crystal  symmetry  case  functional  remark  volume [Å³ per atom]  measured
AlIn4N4As  Imm2  -  PET-OMat-S (machine-learned potential)  -  16.9  -
ordered Hf0.25Zr0.25Ti0.5O2  Cmm2  +1% [100] uniaxial strain  PET-MAD-S 1.6 (machine-learned potential)  -  11.6  -
LaSb5O12  R-3m  +1.2% biaxial strain in the (0001) plane  CHGNet 0.3.0+D3(BJ) (machine-learned potential)  -  14.2  unstrained LaSb5O12 (R-3m): volume 13.96 Å³/atom (293 K, diffraction)
FeGeSi  Cmmm  -  GGA-PBEsol  -  13.0  -
tantalum oxide Ta2O5  Cmmm  +3% [001] uniaxial strain  RPBE  -  14.7  unstrained Ta2O5 (Pmmm): volume 12.73 Å³/atom (diffraction)
ordered Sc0.75Ga0.25N  Cmmm  -  SevenNet-l3i5 (machine-learned potential)  -  11.2  -
Fe2CoPt intermetallic  Cmmm  -  GGA-PBE  -  12.8  -
FePS3  C2/m  -  optB88-vdW  not the ground state  19.7  volume 19.57 Å³/atom (diffraction)
tantalum nitride Ta4N5  I4/m  -  GGA-PBE  -  11.3  -
zinc cadmium selenide Zn2CdSe3  Cmc21  -  MACE-MPA-0 (machine-learned potential)  -  25.7  -
rocksalt MgO  -  under biaxial strain of -0.8% in the (111) plane  rigid-ion Morse (force field)  -  9.4  unstrained MgO (Fm-3m): volume 9.44 Å³/atom (diffraction)
vanadium iridium silicide VIrSi2  Pmc21  under biaxial strain of -1% in the (001) plane  GGA-PBEsol  -  13.2  -
indium gallium oxide InGaO3  R32  -  LDA  -  11.0  InGaO3 (P63/mmc): volume 11.42 Å³/atom (diffraction)
Ir2GeSi2  I4/mmm  under biaxial strain of +0.75% in the (001) plane  r²SCAN  -  16.1  -
2H-AlN  -  +2% [11-20] uniaxial strain  LDA  -  10.3  unstrained AlN (P63mc): volume 10.43 Å³/atom (diffraction)
SiSn  Cm  -1% biaxial strain in the (010) plane  PET-OMAD-S (machine-learned potential)  -  26.4  -
ZrGeO4  P2/c  -  r2SCAN+D3(BJ)-ATM  -  12.2  ZrGeO4 (I41/a): volume 10.41 Å³/atom (diffraction)
titanium oxide TiO2  P6222  under biaxial strain of -1.5% in the (11-20) plane  Buckingham (force field)  -  21.2  unstrained TiO2 (P42/mnm): volume 10.40 Å³/atom (diffraction)
ordered Cd0.5Hg0.25Zn0.25S  P3m1  -2% [11-20] uniaxial strain  Stillinger-Weber (force field)  -  23.3  -
PbSb2Te4  R-3m  under biaxial strain of +1.5% in the (0001) plane  LDA  -  32.0  -
cesium rubidium manganese chloride CsRbMnCl4  I4mm  spin-restricted  GGA-PBE  -  28.3  -
Ge2Ga2Se5  P-3m1  at 4 GPa  LDA  -  19.5  -
ordered TiGe0.5Si1.5  C222  +1.2% [001] uniaxial strain  MACE-MPA-0 (machine-learned potential)  -  14.7  -
AlIn2P2Sb  Imm2  +1% [001] uniaxial strain  GGA-PBEsol  -  26.5  -